AuTa4 in I4/m, No. 87, +2% biaxial strain in the (110) plane by r2SCAN => lowest optical phonon at the zone centre (negative if imaginary) 94.75 cm⁻¹
BiInCu in P6_3mc, No. 186, on the lattice of AuInBi by PBEsol => lowest optical phonon at the zone centre (negative if imaginary) 25.42 cm⁻¹
ZnSnP2 in P-4m2, at 4 GPa by PBEsol => lowest optical phonon at the zone centre (negative if imaginary) 68.80 cm⁻¹, mean lattice thermal conductivity at 300 K 50.80 W/(m K), lattice thermal conductivity across the c axis at 300 K 52.85 W/(m K), lattice thermal conductivity along the c axis at 300 K 46.72 W/(m K), mean lattice thermal conductivity at 300 K with a single isotope of each element 60.97 W/(m K); vs expt.: ZnSnP2 (I-42d) at ambient pressure: thermal conductivity = 4.2 W/(m K) (polycrystal, 300 K, flash thermal diffusivity)
Mn7Pd in Fm-3m, No. 225, -3% biaxial strain in the (001) plane by PBEsol (remark: doubtful) => lowest optical phonon at the zone centre (negative if imaginary) 89.40 cm⁻¹
AgRb3I2 in Immm, No. 71 by PBEsol => lowest optical phonon at the zone centre (negative if imaginary) 31.43 cm⁻¹, mean electronic relative permittivity 3.429, long-wavelength refractive index (mean over directions) 1.852
Al2Cs2As2S in C2/m, No. 12 by r2SCAN => lowest optical phonon at the zone centre (negative if imaginary) 50.48 cm⁻¹
CrSc2S4 in C2/m, No. 12 by PET-OMat-S (machine-learned potential) => lowest optical phonon at the zone centre (negative if imaginary) 107.8 cm⁻¹
Ir3Mg in Imm2, No. 44, at 6 GPa by PET-OMat-S (machine-learned potential) => lowest optical phonon at the zone centre (negative if imaginary) 126.7 cm⁻¹
KCoTe2 in R3m, on the lattice of KCoSe2 by PBEsol => lowest optical phonon at the zone centre (negative if imaginary) 140.3 cm⁻¹
Sn2CdPbSe4 in P2/m, No. 10, +0.8% biaxial strain in the (001) plane by PBEsol => lowest optical phonon at the zone centre (negative if imaginary) 33.79 cm⁻¹
Zn3MgS3Se in Amm2, No. 38, -3% biaxial strain in the (001) plane, other dimensions held by PBEsol => lowest optical phonon at the zone centre (negative if imaginary) 53.84 cm⁻¹, mean electronic relative permittivity 5.853, long-wavelength refractive index (mean over directions) 2.419
CuPdRhZr in Pmmm, No. 47 by PET-OMat-S (machine-learned potential) => lowest optical phonon at the zone centre (negative if imaginary) 137.1 cm⁻¹
In2BNP2 in Cm, -2.25% uniaxial strain along [001], other dimensions held by HSE06 => lowest optical phonon at the zone centre (negative if imaginary) 81.21 cm⁻¹
AlAgZr2 in P4/mmm, No. 123, +1.5% uniaxial strain along [110], other dimensions held by HSE06 => lowest optical phonon at the zone centre (negative if imaginary) 108.1 cm⁻¹
moganite (SiO2) in C2/c, No. 15, +1.5% biaxial strain in the (010) plane, other dimensions held by r2SCAN => lowest optical phonon at the zone centre (negative if imaginary) 57.53 cm⁻¹, mean electronic relative permittivity 2.339, long-wavelength refractive index (mean over directions) 1.529; vs expt.: unstrained SiO2 (quartz, P3121): refractive index = 1.5418 (at 656.3 nm, 293 K); unstrained SiO2 (α-quartz, P3121): electronic permittivity = 2.4
ZrNbAl6 in Cmmm by MACE-MPA-0 (machine-learned potential) => lowest optical phonon at the zone centre (negative if imaginary) 152.3 cm⁻¹
TlLi2AsBr6 in R-3, No. 148, on the lattice of Li2TlSbBr6 by PBEsol => lowest optical phonon at the zone centre (negative if imaginary) 26.91 cm⁻¹
AuRaSeF in P4/nmm, No. 129, -0.5% biaxial strain in the (110) plane by r2SCAN => lowest optical phonon at the zone centre (negative if imaginary) -66.03 cm⁻¹
Sn2GeSe3 in P3m1, No. 156 by PBEsol => lowest optical phonon at the zone centre (negative if imaginary) 15.24 cm⁻¹
Ni3Au4 in I4/mmm, No. 139 by EAM (force field) => lowest optical phonon at the zone centre (negative if imaginary) 49.58 cm⁻¹
KNa4CuO2Se in P4/mmm by r2SCAN+D3(BJ) => lowest optical phonon at the zone centre (negative if imaginary) 73.43 cm⁻¹, mean electronic relative permittivity 3.341, long-wavelength refractive index (mean over directions) 1.828, birefringence (extraordinary less ordinary index) 0.022
LaAgAl6 in P4/mmm by PET-OMat-S (machine-learned potential) => lowest optical phonon at the zone centre (negative if imaginary) 50.35 cm⁻¹
B2Al2P3As in P3m1 by LDA => lowest optical phonon at the zone centre (negative if imaginary) 79.59 cm⁻¹
FeSi in Pm-3m, +3% biaxial strain in the (001) plane by HISS => lowest optical phonon at the zone centre (negative if imaginary) 297.8 cm⁻¹